Computed values

| Formula | Space group | System | Theory | Result | lab value |
|---|---|---|---|---|---|
| CuNiF4 | No. 65 | - | r2SCAN+U | V/N 11.5 Å³ per atom | - |
| ThMn2B2 | No. 70 | - | r²SCAN | formation enthalpy -0.22 eV per atom | - |
| Li4Mg2Os2O9 | C2/m | - | r²SCAN | crystallographic density Dx 6.10 g/cm3; E_compound − E_competing phases 24 meV atom⁻¹; cohesive energy of the solid 5.00 eV per atom | - |
| Fe3S4 | No. 12 | - | r²SCAN | V/N 18.1 Å³ per atom | Fe3S4 (R-3m): volume 17.13 Å³/atom (diffraction) |
| LaLuMgHfO6 | No. 4 | - | r²SCAN | V/N 12.5 Å³ per atom | - |
| CaHSBr | No. 186 | - | G0W0 from r2SCAN, before the exciton | one-shot GW bandgap before subtracting the exciton binding energy 6.76 eV | - |
| NbMnP | No. 62 | - | r²SCAN | incompressibility 183 GPa | - |
| PbHgAu4S4 | No. 5 | - | optB86b-vdW | magnetic moment per atom 0.00 μB per atom | - |
| KCuCrS3 | No. 63 | - | r²SCAN | formation enthalpy -0.90 eV per atom | - |
| Cs2CoVCl6 | No. 164 | transition: Néel | PBE+U linear response, mean field | molecular-field Néel point from a linear-response calculation 317 K | - |
| Ba3AlAs3 | No. 64 | - | r²SCAN | crystallographic density Dx 4.78 g/cm3; E_compound − E_competing phases -46 meV atom⁻¹; cohesive energy of the solid 3.90 eV per atom | density 4.87 g/cm³ (orthorhombic, 200 K, from X-ray cell) |
| KBeNbO4 | P63 | - | r2SCANh | calculated electronic band gap 5.89 eV | - |